formula; space group; system; theory; remark; result; experimental value
CsMn2P2; I4/mmm; -1.5% biaxial strain in the (110) plane; GGA-PBE; -; volume 21 Å³ per atom; unstrained CsMn2P2 (I4/mmm): volume 23.87 Å³/atom (diffraction)
NaLiS2; P-6m2; -; GGA-PBEsol; -; electron effective mass 0.52 electron masses; -
LaCuAl3; I4mm; -; GGA-PBE; -; "density of states within about 0.2 eV of the Fermi level 0.288 states/eV per atom; Drude plasma energy (mean over directions) 4.159 eV; Drude plasma energy (in the basal plane) 4.416 eV; Drude plasma energy (along c) 3.589 eV; resistivity times mean free path, ρλ (mean over directions) 20.18 10⁻¹⁶ Ω m²; resistivity times mean free path, ρλ (in the basal plane) 18.43 10⁻¹⁶ Ω m²"; -
InAlSb2; P3m1, no. 156; -; GW (G0W0 from PBE); -; theoretical smallest direct gap 0.709 eV; -
KLaTi2O6; P4/mmm, no. 123; on the lattice of KLaHf2O6; AM05; doubtful; electron effective mass 0.70 electron masses; -
h-magnesium monoxide; P6_3/mmc, no. 194; started as wurtzite; GGA-PBEsol; -; volume 11 Å³ per atom; MgO (Fm-3m): volume 9.34 Å³/atom (300 K, diffraction)
Fe9MnPtPd; Pm, no. 6; -; GGA-PBEsol; -; magnetic moment 2.1 μB per atom; -
InRuF4; P-43m, no. 215; -; MACE-MPA-0 (machine-learned potential); -; lowest optical phonon at the zone centre (negative if imaginary) 69.57 cm⁻¹; -
YSc2In2N5; Immm; +2% biaxial strain in the (100) plane, other dimensions held; GGA-PBEsol; -; "mean distance to the nearest neighbour 2.297 Å; shortest distance from N to its first shell of neighbours 2.258 Å; longest distance from N to its first shell of neighbours 2.385 Å"; -
Sc4AlN5; R-3m, no. 166; -; GGA-PBE; -; "density 4.223 g/cm³; mean distance to the nearest neighbour 2.207 Å; lattice constant a 3.139 Å; lattice constant c 38.27 Å; mean distance from the Al site to its 6 nearest neighbours 2.138 Å"; -
SrNi2Ag3; P6/mmm, no. 191; -1% biaxial strain in the (0001) plane; GGA-PBEsol; -; "lattice constant a 5.398 Å; lattice constant c 4.212 Å; density 8.259 g/cm³; mean distance to the nearest neighbour 2.703 Å; shortest distance from Sr to its first shell of neighbours 3.116 Å; longest distance from Sr to its first shell of neighbours 3.423 Å"; -
GeSiO4; P2_1/c, no. 14; -; GGA-PBEsol; -; "density 5.286 g/cm³; mean distance to the nearest neighbour 1.787 Å"; -
B2 ScAl; Pm-3m; -1.5% biaxial strain in the (001) plane; optB88-vdW; -; volume 19 Å³ per atom; -
FeRhNi2; Pmm2, no. 25; on the lattice of FeCoNi2; optB86b-vdW; -; magnetic moment 1.1 μB per atom; -
Cr3NiB6; Amm2, no. 38; -; GGA-PBE; -; largest spin moment on one atom 1.040 μB; -
KMgWNbO6; F-43m, no. 216; -; PET-OMat-S (machine-learned potential); without LO-TO splitting; highest zone-center phonon 775 cm⁻¹; -